{"formula": "hexagonal ZrTi5", "sg": "P-62m", "case": "(10-10) slab, 8.9 Å film", "xc": "r2SCAN meta-GGA", "mean density of states in a window of roughly ±0.2 eV centred on EF [states/eV per atom]": 1.174}
{"formula": "trigonal HfNb2Ir9", "sg": "P-3m1", "xc": "HSE06 hybrid DFT", "mean atomic volume [Å³/atom]": 14.8}
{"formula": "rhombohedral Co2Pd3", "sg": "R-3m", "xc": "GGA-PBEsol", "remark": "without LO-TO splitting", "highest optical phonon frequency at Γ [cm^-1]": 288}
{"formula": "Ca2PdAu", "case": "(110) film, about 10 Å thick, with Ba for the outermost Ca", "xc": "HSE06 hybrid DFT", "WF [eV]": 1.99}
{"formula": "trigonal LN", "case": "H incorporated on the O sublattice, 1 in 24", "xc": "GGA-PBEsol", "remark": "doubtful", "net spin magnetic moment per cell [μ_B]": 0.093, "highest spin magnetic moment among all atomic sites [μ_B]": 0.019}
{"formula": "zinc-blende GaP", "sg": "F-43m", "case": "Mo substituting for Ga, 1 in 16", "xc": "GGA-PBEsol", "net spin magnetic moment per cell [μ_B]": 1, "highest spin magnetic moment among all atomic sites [μ_B]": 0.539}
{"formula": "monoclinic PtNi2Cu3", "sg": "Cm", "case": "(010) slab, 5.2 Å film", "xc": "GGA-PBEsol", "WF [eV]": 4.77}
{"formula": "tetragonal Ni3Sb", "sg": "I4/mmm", "case": "(100) slab, 9.2 Å film", "xc": "r2SCAN meta-GGA", "WF [eV]": 4.67}
{"formula": "monoclinic K2AuCoO4", "sg": "Pm", "case": "Mn incorporated on the Co sublattice, 1 in 4", "xc": "SOGGA11", "net spin magnetic moment per cell [μ_B]": 10, "highest spin magnetic moment among all atomic sites [μ_B]": 3.486}
{"formula": "tetragonal Sr10Bi4O3", "sg": "I4/mmm", "case": "neutral Sr vacancy (site 2 of 4), 34-atom cell", "xc": "HSE06 hybrid DFT", "remark": "doubtful", "mean density of states in a window of roughly ±0.4 eV centred on EF [states/eV per atom]": 0.264}
{"formula": "tetragonal CrCo8", "sg": "I4/mmm", "case": "Al incorporated on the Co sublattice (next to 11 Co and 1 Cr), 1 in 24", "xc": "PBEsol+DMFT", "long-time d-shell moment in the paramagnet (maximum over sites) [μ_B]": 1.127, "largest unscreened (instantaneous) d-shell local moment [μ_B]": 2.475}
{"formula": "tetragonal Ba2ScPd4Sb3", "sg": "P-4m2", "xc": "r2SCAN+SOC", "mean density of states in a window of roughly ±0.4 eV centred on EF [states/eV per atom]": 0.541}
{"formula": "cuprite dicopper oxide", "case": "Be incorporated on the Cu sublattice, 3.12% Be", "xc": "r2SCAN meta-GGA", "calculated largest energy gap near the Fermi level [eV]": 0.667, "calculated E_gap (HOMO-LUMO) [eV]": 0.000, "measured": "undoped Cu2O (cuprite, simple cubic, Pn-3m): band gap 2.12 eV (300 K, time-resolved two-photon photoemission)"}
{"formula": "hexagonal LaZrNi4Ga2", "sg": "P-6m2", "case": "Fe incorporated on the Ni sublattice (10-fold site), 25% Fe", "xc": "GAM", "mean density of states in a window of roughly ±0.4 eV centred on EF [states/eV per atom]": 0.969, "degree of spin polarisation around EF [%]": -27.49, "net spin magnetic moment per cell [μ_B]": 2.498, "highest spin magnetic moment among all atomic sites [μ_B]": 2.667}
{"formula": "tetragonal TiNb3C2N2", "sg": "I4/mmm", "case": "(100) slab, 4.4 Å film", "xc": "HSE06 hybrid DFT", "mean density of states in a window of roughly ±0.2 eV centred on EF [states/eV per atom]": 0.277}
{"formula": "orthorhombic Ti2Pt3", "sg": "Cmcm", "case": "(010) slab, 4.7 Å film", "xc": "rev-vdW-DF2", "calculated band gap Eg [eV]": 0.00}
{"formula": "ScInGa2O6", "sg": "Imm2", "xc": "r2SCAN meta-GGA", "remark": "doubtful", "reciprocal of the direction-averaged inverse hole effective mass [m0]": 3.014}
{"formula": "tetragonal HfZr2NbN4", "sg": "I-4m2", "case": "neutral Nb-on-Zr antisite defect (site 1 of 2), 32-atom cell, from the pure elements", "xc": "rMS-RPBEl", "remark": "doubtful: it includes the strain energy of another functional's geometry", "formation energy [eV]": 1.48}
{"formula": "rhombohedral La2Rh3Al", "sg": "R-3m", "case": "neutral H in an interstitial position, 24-atom cell", "xc": "HSE06 hybrid DFT", "mean density of states in a window of roughly ±0.4 eV centred on EF [states/eV per atom]": 0.321}
{"formula": "orthorhombic RhSn4", "sg": "Ccce", "case": "(110) slab, 5.5 Å film", "xc": "r2SCAN meta-GGA", "mean density of states in a window of roughly ±0.2 eV centred on EF [states/eV per atom]": 0.443}
{"formula": "ZrS2Br2", "case": "sheet", "xc": "HSE06 hybrid DFT", "ionization energy [eV]": 6.83}
{"formula": "monoclinic TiSn3S5Se3", "sg": "Pm", "xc": "HSE06+D3(BJ)", "calculated largest energy gap near the Fermi level [eV]": 0.305, "calculated E_gap (HOMO-LUMO) [eV]": 0.305}
{"formula": "alpha-cuprous aluminum tetrabromide", "sg": "P-42c", "case": "(101) slab, 10.0 Å film", "xc": "PBEsol+D3(BJ)", "calculated band gap Eg [eV]": 2.90, "measured": "bulk CuAlBr4 (P-42c): optical gap 4.39 eV (powder, diffuse reflectance onset)"}
{"formula": "Cu4In", "sg": "C2/c", "case": "Sn substituting for In, 1 in 6", "xc": "GGA-PBEsol", "mean density of states in a window of roughly ±0.4 eV centred on EF [states/eV per atom]": 0.296}
{"formula": "Ir5InAl4", "sg": "P4/mmm", "xc": "PET-MAD-S 1.6 (machine-learned potential)", "formation enthalpy [eV/atom]": -0.86}
{"formula": "cubic Pd7Ag", "sg": "Fm-3m", "case": "neutral He in an interstitial position, 32-atom cell", "xc": "r2SCAN meta-GGA", "maximum atomic displacement in the host lattice [Å]": 0.234}
{"formula": "tetragonal Nb2PtNi", "sg": "I4/mmm", "case": "neutral Nb-on-Ni antisite defect, 36-atom cell", "xc": "HSE06 hybrid DFT", "mean density of states in a window of roughly ±0.4 eV centred on EF [states/eV per atom]": 0.580}
{"formula": "orthorhombic CdZnSSe", "sg": "Pmn21", "case": "(100) slab, 6.1 Å film", "xc": "HSE06 hybrid DFT", "surface energy [J m⁻²]": 0.36}
{"formula": "monoclinic Hf5TiN5", "sg": "C2/m", "case": "(100) slab, 14.1 Å film", "xc": "HSEsol", "calculated band gap Eg [eV]": 0.00}
{"formula": "orthorhombic NiSnSb", "sg": "Pmn21", "case": "(010) slab, 10.9 Å film", "xc": "mBEEF", "remark": "doubtful", "mean density of states in a window of roughly ±0.2 eV centred on EF [states/eV per atom]": 0.561}
{"formula": "tetragonal ordered In0.6Ga0.4Te", "sg": "I4/mmm", "case": "(110) slab, 9.1 Å film", "xc": "GGA-PBEsol", "surface energy [J m⁻²]": 0.28}
{"formula": "tetragonal Ti3Mo2Zn", "sg": "P4/mmm", "xc": "GGA-PBEsol", "mean atomic volume [Å³/atom]": 15.3}